{"compound": "yttrium gallium aluminum nitride YGaAl2N4", "space_group": "No. 111", "method": "PBE", "remark": "without LO-TO splitting", "highest zone-center phonon frequency [cm-1]": 687}
{"compound": "Al2AsSb", "space_group": "No. 115", "method": "vdW-DF-cx", "formation energy [eV/atom]": -0.3}
{"compound": "SnSi2O6", "space_group": "No. 5", "system": "ε_biax = -2.25% in the (001) plane", "method": "rigid-ion Morse (force field)", "volume [Å³/atom]": 14}
{"compound": "yttrium scandium indium nitride YSc2In2N5", "space_group": "No. 44", "system": "under uniaxial strain of -1% in the [100] direction", "method": "PBE", "mean electron effective mass [m_e]": 0.28}
{"compound": "pyrochroite H2MnO2", "observed": "volume = 8.20 Å³/atom (300 K, diffraction)", "method": "rev-vdW-DF2", "remark": "not the ground state", "volume [Å³/atom]": 9}
{"compound": "HfSi3O8", "space_group": "No. 71", "method": "r2SCAN+rVV10", "calculated band gap [eV]": 4.3}
{"compound": "spinel magnesium orthosilicate", "system": "ε = -2.4% along [110], all other strain components zero", "observed": "unstrained Mg2SiO4 (Pnma): optical gap = 8.4 eV (optical absorption and reflectivity)", "method": "HSE06@PBE", "calculated smallest direct gap [eV]": 7.157}
{"compound": "Sr-Ir-Cd compound SrIrCd4", "space_group": "No. 51", "method": "optB88-vdW", "density of states within about 0.4 eV of the Fermi level [states/eV per atom]": 0.439}
{"compound": "In3PSb2", "space_group": "No. 119", "system": "ε_biax = +1% in the (001) plane", "method": "PET-MAD-S 1.6 (machine-learned potential)", "volume [Å³/atom]": 32}
{"compound": "GaAl2B3As6", "space_group": "P3m1", "method": "MACE-MPA-0 (machine-learned potential)", "remark": "without LO-TO splitting", "highest zone-center phonon frequency [cm-1]": 451}
{"compound": "platinum nickel silicide PtNi3Si4", "space_group": "No. 36", "system": "ε = +1.6% along [010], all other strain components zero", "method": "WC", "density of states within about 0.4 eV of the Fermi level [states/eV per atom]": 0.302, "energy relative to the unstrained cell [meV/atom]": 2.954, "uniaxial stress, positive in tension [GPa]": 4.116}
{"compound": "CuPbPF", "space_group": "No. 123", "method": "PBEsol", "volume [Å³/atom]": 18}